Computed values

Q: What does DFT (r2SCAN) give for substitutional carbon on the nitrogen site (C_N) in trigonal Ti6N (P-31m) (1 in 4)?
A: The cell parameter a is 5.122 Å, the length of lattice vector c is 4.772 Å, the average distance from the dopant site to its 6 nearest neighbors is 2.100 Å and the volumetric strain based on volume per atom is 0.689 %.

Q: What does DFT (r2SCAN) give for Co2HfGe2 (Fmmm)?
A: The cell parameter a is 5.340 Å, the lattice parameter b is 5.341 Å, the length of lattice vector c is 9.934 Å, the ρ_calc is 10.35 g/cm^3, the avg. NN distance r_NN is 2.410 Å and the average bond length from Ge to its 5 closest atoms is 2.306 Å.

Q: What does DFT (PBEsol) give for substitutional silicon on the tin site (Si_Sn) in pyrochlore Gd2Sn2O7 (1 in 8)?
A: The cell parameter a is 10.36 Å, the average distance from the dopant site to its 6 nearest neighbors is 1.838 Å and the volumetric strain based on volume per atom is -2.658 %.

Task: estimate the DFT (r2SCAN) result for substitutional rhodium on the cobalt site (Rh_Co) (site 5 of 5) in trigonal Co5Ni3Ag2 (P3m1) (6.67% Rh).
Answer: cell parameter a 2.585 Å, length of lattice vector c 21.18 Å, average distance from the dopant site to its 12 nearest neighbors 2.550 Å and volumetric strain based on volume per atom 1.330 %

Task: estimate the DFT (r2SCAN) result for substitutional arsenic on the tellurium site (As_Te) (site 6 of 7) in rhombohedral Mg2Cd5Te7 (R3m) (1 in 21).
Answer: cell parameter a 4.605 Å, length of lattice vector c 78.76 Å, average distance from the dopant site to its 4 nearest neighbors 2.604 Å and volumetric strain based on volume per atom -1.129 %

Q: What does r2SCAN+D3(BJ) give for substitutional silicon on the bismuth site (Si_Bi) in hexagonal Bi2Ge3O9 (P6_3/m) (1 in 4)?
A: The cell parameter a is 7.013 Å, the average distance from the dopant site to its 3 nearest neighbors is 1.659 Å and the volumetric strain based on volume per atom is 0.348 %.

Task: estimate the DFT (r2SCAN) result for orthorhombic Y7Ni2Te2 (Imm2).
Answer: cell parameter a 3.885 Å, lattice parameter b 15.62 Å, length of lattice vector c 9.657 Å, ρ_calc 5.639 g/cm^3, avg. NN distance r_NN 2.913 Å and average bond length from Te to its 7 closest atoms 3.180 Å

Task: estimate the DFT (r2SCAN) result for ilmenite-type CoMnO3.
Answer: cell parameter a 4.903 Å and length of lattice vector c 13.64 Å
Experiment gives it a = 4.933, c = 13.71 Å (ilmenite, 298 K).

Q: What does DFT (PBEsol) give for tetragonal HfFePdAl (I-4m2)?
A: The cell parameter a is 4.353 Å and the length of lattice vector c is 6.224 Å.

Q: What does DFT (r2SCAN) give for tetragonal La2Ni2In (P4/mbm)?
A: The cell parameter a is 7.627 Å, the length of lattice vector c is 3.868 Å, the ρ_calc is 7.528 g/cm^3, the avg. NN distance r_NN is 2.799 Å and the minimum nearest-neighbour distance is 2.535 Å.
Experiment gives it a = 7.645, c = 3.891 Å (tetragonal Mo2FeB2 type, single crystal, powder XRD).

Task: estimate the DFT (r2SCAN) result for substitutional arsenic on the bismuth site (As_Bi) in cubic Y4Sb3Bi (Pm-3m) (1 in 4).
Answer: cell parameter a 6.209 Å, average distance from the dopant site to its 6 nearest neighbors 2.990 Å and volumetric strain based on volume per atom -1.445 %

Q: What does DFT (r2SCAN) give for rhombohedral CsInBr3 (R-3)?
A: The cell parameter a is 8.200 Å and the length of lattice vector c is 19.69 Å.

Task: estimate the DFT (PBEsol) result for orthorhombic ThTlAuSe3 (Cmcm).
Answer: cell parameter a 4.183 Å, lattice parameter b 14.29 Å, length of lattice vector c 10.74 Å, ρ_calc 9.009 g/cm^3, avg. NN distance r_NN 2.771 Å and average bond length from Se to its 3 closest atoms 2.789 Å

Task: estimate the DFT (r2SCAN) result for substitutional fluorine on the oxygen site (F_O) (next to 2 Ti) in orthorhombic Pb2ZrTiO6 (Pmm2) (16.7% F).
Answer: cell parameter a 4.236 Å, lattice parameter b 8.170 Å, length of lattice vector c 4.081 Å and volumetric strain based on volume per atom 2.241 %

Task: estimate the DFT (PBEsol) result for substitutional lead on the silver site (Pb_Ag) (next to 6 Ag, 2 Ba and 4 Zn) in monoclinic BaAg7Zn5 (Cm) (1 in 14).
Answer: cell parameter a 10.74 Å, lattice parameter b 9.568 Å, length of lattice vector c 5.181 Å, average distance from the dopant site to its 12 nearest neighbors 3.035 Å and volumetric strain based on volume per atom 2.639 %

Task: estimate the DFT (PBEsol) result for rhombohedral MgFe3C (R-3m).
Answer: cell parameter a 5.333 Å and length of lattice vector c 6.533 Å

Q: What does DFT (r2SCAN) give for monoclinic RhCu2Zn5 (C2/m)?
A: The cell parameter a is 5.395 Å, the lattice parameter b is 5.395 Å and the length of lattice vector c is 7.612 Å.

Q: What does DFT (PBEsol) give for tetragonal AgCu2Al4 (I4mm)?
A: The cell parameter a is 2.779 Å, the length of lattice vector c is 26.47 Å, the ρ_calc is 5.570 g/cm^3, the avg. NN distance r_NN is 2.635 Å and the minimum nearest-neighbour distance is 2.554 Å.

Q: What does DFT (r2SCAN) give for substitutional nitrogen on the oxygen site (N_O) (site 8 of 8) in orthorhombic HfNbTi2O8 (Pmm2) (1 in 16)?
A: The cell parameter a is 3.915 Å, the lattice parameter b is 3.869 Å, the length of lattice vector c is 9.912 Å, the average distance from the dopant site to its 3 nearest neighbors is 1.970 Å and the volumetric strain based on volume per atom is 0.391 %.

Task: estimate the DFT (r2SCAN) result for substitutional tin on the tungsten site (Sn_W) in cubic BaW4O12 (Im-3m) (1 in 8).
Answer: cell parameter a 7.760 Å, average distance from the dopant site to its 6 nearest neighbors 2.030 Å and volumetric strain based on volume per atom 1.451 %

Q: What does DFT (r2SCAN) give for substitutional zinc on the niobium site (Zn_Nb) in cation-ordered rock-salt Li3NbO4 (1 in 4)?
A: The cell parameter a is 8.368 Å, the average distance from the dopant site to its 3 nearest neighbors is 1.960 Å and the volumetric strain based on volume per atom is -0.997 %.

Q: What does DFT (r2SCAN) give for rhombohedral Mg8ScPt6 (R-3)?
A: The cell parameter a is 7.700 Å, the length of lattice vector c is 16.31 Å, the ρ_calc is 8.386 g/cm^3, the avg. NN distance r_NN is 2.687 Å and the minimum nearest-neighbour distance is 2.685 Å.

Task: estimate the DFT (r2SCAN) result for substitutional germanium on the aluminum site (Ge_Al) (next to 9 Al and 3 Cr) in rhombohedral Cr5Al8 (R3m) (1 in 16) (remark: doubtful).
Answer: cell parameter a 13.06 Å, length of lattice vector c 7.855 Å, average distance from the dopant site to its 12 nearest neighbors 2.688 Å and volumetric strain based on volume per atom 0.337 %

Task: estimate the DFT (r2SCAN) result for Sc substituting for Ti in corundum-type Ti2O3 (R-3c) (1 in 16).
Answer: cell parameter a 5.103 Å, length of lattice vector c 13.82 Å, average distance from the dopant site to its 6 nearest neighbors 2.099 Å and volumetric strain based on volume per atom 0.742 %